Compound  Space group  Case  Theory  Result  measured
CaPbTi2O6  R3  -  HSE  calculated least direct gap 3.67 eV  -
potassium osmium oxide (KOsO$_{3}$)  R-3, No. 148  -  r²SCAN+rVV10  calculated least direct gap 0.94 eV  -
AgBe₂BO₃F₂  R32  -  HSE  calculated least direct gap 4.74 eV  -
C2N2S  Cmcm  -  HSE  calculated least direct gap 5.09 eV  -
Li$_{2}$SrP$_{4}$O$_{12}$  C2, No. 5  -  HSE  calculated least direct gap 7.42 eV; energy above competing phases 42 meV/atom  -
thallium bismuth oxide (TlBiO$_{2}$)  P3$_{1}$, No. 144  -  r²SCAN  calculated least direct gap 2.35 eV  -
AgCuF5  P-1  -  HSE  calculated least direct gap 2.13 eV  -
sodium cadmium sulfide (Na$_{2}$Cd$_{4}$S$_{5}$)  R3m, No. 160  -  r²SCANh  calculated least direct gap 2.16 eV; density 4.15 g/cm³; energy above competing phases 33 meV/atom  -
thallium lutetium mercury telluride (TlLuHgTe$_{3}$)  Cmcm, No. 63  -  HSE  calculated least direct gap 1.62 eV  -
manganese vanadium oxide (MnV$_{6}$O$_{7}$)  R-3, No. 148  -  r²SCAN+U  calculated least direct gap 2.17 eV  -
lithium lutetium telluride (LiLuTe$_{2}$)  P6$_{3}$mc, No. 186  -  HSE  calculated least direct gap 2.86 eV  -
lanthanum gold telluride (LaAuTe)  Pnma, No. 62  -  HSE  calculated least direct gap 0.19 eV  -
Zr$_{2}$Te$_{3}$Cl$_{4}$  P1, No. 1  -  r²SCAN+rVV10  calculated least direct gap 1.22 eV  -
bismuth magnesium manganese oxide (Bi$_{2}$MgMnO$_{6}$)  R3, No. 146  -  r²SCAN+U  calculated least direct gap 2.13 eV  -
gold vanadium fluoride (AuVF$_{7}$)  Cm, No. 8  -  r²SCAN+U  calculated least direct gap 0.42 eV  -
Fe3S4  I-42m  -  r²SCAN  calculated least direct gap 0.21 eV  -
hafnium tantalum oxide (Hf$_{3}$Ta$_{2}$O$_{11}$)  P2$_{1}$/c, No. 14  -  HSE  calculated least direct gap 5.03 eV; density 10.70 g/cm³; energy above competing phases 22 meV/atom  -
potassium lutetium sulfide  R-3m, No. 166  -  HSE  calculated least direct gap 4.21 eV  -
potassium cadmium zinc phosphide (K$_{2}$CdZnP$_{2}$)  Ibam, No. 72  -  HSE  calculated least direct gap 1.43 eV  -
RhOF  Pmmn, No. 59  -  r²SCAN+rVV10  calculated least direct gap 0.54 eV  -
LiFe(SeO3)2  I-42d  -  r²SCAN+U  calculated least direct gap 2.87 eV  -
GdAc$_{2}$O$_{4}$Cl  P4/mmm, No. 123  -  r²SCAN+rVV10  calculated least direct gap 3.20 eV  -
K$_{2}$ZnSiS$_{4}$  I-4, No. 82  -  HSE  calculated least direct gap 4.42 eV; density 2.50 g/cm³; energy above competing phases 42 meV/atom  -
Li2SrNb2O7  I4/mmm  -  HSE  calculated least direct gap 3.47 eV  -
lanthanum cobalt oxide (LaCoO$_{2}$)  R-3m, No. 166  -  r²SCAN+U  calculated least direct gap 1.89 eV  -
NaScSi2O6  C2/c  -  r²SCAN  calculated least direct gap 5.81 eV  -
strontium magnesium bismuth oxide (Sr$_{2}$Mg$_{2}$Bi$_{2}$O)  I4/mmm, No. 139  no spin  r²SCAN+rVV10  calculated least direct gap 0.70 eV  -
Li$_{4}$HfO$_{3}$F$_{2}$  Immm, No. 71  -  HSE  calculated least direct gap 6.00 eV  -
O1-nickel dioxide  -  -  HSE  calculated least direct gap 2.75 eV  -
HgBr2  Cmc21  -  HSE  calculated least direct gap 3.28 eV  band gap 3.3 eV
nickel chromium fluoride (NiCrF$_{6}$)  R-3, No. 148  -  r²SCAN+U  calculated least direct gap 1.12 eV  -
cesium titanium bromide (CsTiBr$_{3}$)  P6$_{3}$/mmc, No. 194  -  r²SCAN+rVV10  calculated least direct gap 0.87 eV  -